First-principles data

formula	symmetry	case	method	remark	result	lab value
Mn2Fe intermetallic	C2/c, no. 15	-	r2SCAN+rVV10	doubtful: it includes the strain energy of another functional's geometry	formation energy 0.5 eV/atom	-
Ti4Ru5Ge (titanium ruthenium germanide)	P4/mmm, no. 123	(101) surface, 11.9 Å film	SevenNet-l3i5 (machine-learned potential)	-	surface energy σ 2.1 J/m2	-
Ni2InGa2 intermetallic	P-3m1, no. 164	(10-10) surface, 11.0 Å film	r2SCAN meta-GGA	-	mean nearest-neighbour distance 2.393 Å; film thickness (nucleus to nucleus) 9.608 Å; shortest nearest-neighbor distance 2.331 Å	-
chalcopyrite silver gallium selenide	-	-	HSE06 hybrid DFT	-	calculated widest DOS gap near the Fermi level EF 1.456 eV; calculated E_LUMO − E_HOMO 1.456 eV	band gap = 1.7 eV (optical absorption edge)
MgSnIn4S8	R3m	neutral S vacancy (next to 2 In, 1 Mg and 1 Sn), 28-atom cell	OFR2	doubtful: the average over energy may be far from the value at the Fermi level itself, and can even change the other way	density of states within about 0.4 eV of the Fermi energy 0.048 states/eV per atom	-
TaCo2 intermetallic	Fd-3m, no. 227	scandium substituting for tantalum, 1 in 8	DFT (PBEsol)	-	lattice parameter a 6.656 Å; average distance from the dopant site to its 16 nearest neighbors 2.815 Å; relative change in volume per atom 0.578 %	-
YScIrZn intermetallic	-	(110) slab, about 10 Å thick	HSE06 hybrid DFT	-	vacuum work function 3.3 eV	-
Sr2AsBr	I4_1/amd, no. 141	-	SevenNet-0 (machine-learned potential)	-	compression modulus 39 GPa	-
Zr3Ti2Pt intermetallic	Cmmm, no. 65	-	DFT (PBEsol)	-	calculated VBM–CBM gap 0.0 eV	-
ordered Hf0.8Ti0.2C	I4/m, no. 87	(100) surface, 7.2 Å film	HSE06 hybrid DFT	-	density of states within about 0.2 eV of the Fermi energy 0.074 states/eV per atom	-
BaPbTi2O6	Amm2	neutral Ti vacancy, 30-atom cell	DFT (PBEsol)	-	avg. 1NN radial relaxation around the defect (+ outward, − inward) 0.180 Å; largest displacement magnitude among host-lattice atoms 0.884 Å	-
half-Heusler ErAuSn	F-43m, no. 216	-	HSE06 hybrid DFT	-	density of states within about 0.4 eV of the Fermi energy 0.058 states/eV per atom; spin polarization near EF -1.73 %; largest on-site spin moment 3.019 μB	-
RaGaAs (radium gallium arsenide)	P3m1, no. 156	(11-20) surface, 8.7 Å film	HSE06 hybrid DFT	-	valence band maximum below the vacuum level 3.2 eV	-
MoSTe	P3m1, no. 156	phosphorus substituting for sulfur (site 1 of 3), 1 in 12	PBEsol+DMFT	-	maximum long-time d-shell magnetic moment in the paramagnetic phase 0.033 μB; maximum equal-time d-shell moment 1.772 μB	-
PdAl6Ge2 (palladium aluminum germanide)	P31m, no. 157	neutral germanium-site vacancy, 27-atom cell	r2SCAN meta-GGA	-	density of states within about 0.4 eV of the Fermi energy 0.266 states/eV per atom	-
NiAu2Zn	P4mm	(110) surface, 6.0 Å film	DFT (PBEsol)	-	surface energy σ 1.4 J/m2	-
InGaNAs	Cm	(010) surface, 3.7 Å film	rev-vdW-DF2	-	electron affinity (EA) 3.9 eV	-
RhTeBr	P3m1, no. 156	palladium substituting for rhodium, 1 in 9	DFT-LDA	doubtful: it includes the strain energy of another functional's geometry	ΔE_sub 0.4 eV	-
Rh2NiAl4 intermetallic	R-3m, no. 166	-	SevenNet-l3i5 (machine-learned potential)	-	average volume per atom 15 Å^3/atom	-
rock-salt CrN	Fm-3m	(001) surface, 6.1 Å film	DFT-LDA	not the ground state	vacuum work function 4.4 eV	-
ZrPt3Se5Te3	P3m1, no. 156	bromine substituting for selenium (site 5 of 5), 1 in 15	r2SCAN meta-GGA	-	density of states within about 0.4 eV of the Fermi energy 0.353 states/eV per atom	-
Sc2MnC2 (scandium manganese carbide)	C2/m, no. 12	(010) surface, 9.3 Å film	r2SCAN meta-GGA	-	vacuum work function 3.8 eV	-
Hf3Zr6N	Cmc21	-	r2SCAN meta-GGA	-	lattice parameter a 9.723 Å; cell parameter along the b axis 16.95 Å; length of lattice vector c 5.141 Å	-
2H-MoSe2	P63/mmc	La substituting for Mo, 25% La	PBEsol+DMFT	-	maximum long-time d-shell magnetic moment in the paramagnetic phase 0.000 μB; maximum equal-time d-shell moment 1.773 μB	-
Cd2SnPbPAs3	P1, no. 1	-	DFT (PBEsol)	-	formation energy 0.0 eV/atom	-
NaAlAsO4F	C2/c	(010) surface, 8.5 Å film	SevenNet-l3i5+D3(BJ) (machine-learned potential)	-	surface energy σ 2.4 J/m2	-
Zr2ZnSi	Amm2	-	rev-vdW-DF2	-	density of states within about 0.2 eV of the Fermi energy 0.624 states/eV per atom; mean carrier speed at the Fermi energy 3.729 10⁵ m/s	-
ordered Mg0.5Zn0.5S	P-4m2, no. 115	under +1.5% of biaxial strain in the (001) plane	DFT (PBEsol)	-	calculated widest DOS gap near the Fermi level EF 2.433 eV; calculated E_LUMO − E_HOMO 2.433 eV	-
Mg4CuO5	I4/mmm	(110) surface, 4.2 Å film	HSE06 hybrid DFT	-	largest on-site spin moment 0.751 μB	-
WAlN2 (tungsten aluminum nitride)	P3m1, no. 156	(11-20) surface, 4.5 Å film	DFT (PBEsol)	doubtful: the gap is so narrow that the bands may be crossed or inverted	calculated VBM–CBM gap 0.1 eV	-
PdNi4Cu4 intermetallic	I4/mmm, no. 139	(110) surface, 10.7 Å film	r2SCAN meta-GGA	-	surface energy σ 2.3 J/m2	-
Ta2Cr2O11 (tantalum chromium oxide)	R-3m, no. 166	two-dimensional crystal, 2 layers	rVV10	-	electron affinity (EA) 6.6 eV	-